{"compound": "anti-NiAs-type NbN", "system": "+0.5% (0001) biaxial strain", "method": "PBE", "volume [Å³/atom]": 10.9, "measured": "unstrained NbN (P63/mmc): volume 10.55 Å³/atom (diffraction)"}
{"compound": "B1 InN", "method": "PBE+D3(BJ)", "volume [Å³/atom]": 12.7, "measured": "InN (P63mc): volume 15.39 Å³/atom (diffraction)"}
{"compound": "Ga₃SbS₄", "space_group": "No. 139", "system": "-3% (001) biaxial strain", "method": "PBE", "volume [Å³/atom]": 19.6}
{"compound": "HfTiO₄", "space_group": "No. 115", "system": "external pressure of 3 GPa", "method": "r²SCAN", "volume [Å³/atom]": 10.2}
{"compound": "L21 TiCo₂Mn", "method": "SevenNet-0 (machine-learned potential)", "volume [Å³/atom]": 12.5}
{"compound": "BeCd3S2Se2", "space_group": "P3m1", "method": "revPBE", "volume [Å³/atom]": 25.3}
{"compound": "Hf2Ti3N5", "space_group": "R-3m", "system": "-1% uniaxial strain along [0001]", "method": "PBEsol", "volume [Å³/atom]": 10.1}
{"compound": "Bi₂Sb₂S₃Te₃", "space_group": "No. 160", "system": "+2% (001) biaxial strain", "method": "LDA", "volume [Å³/atom]": 28.2}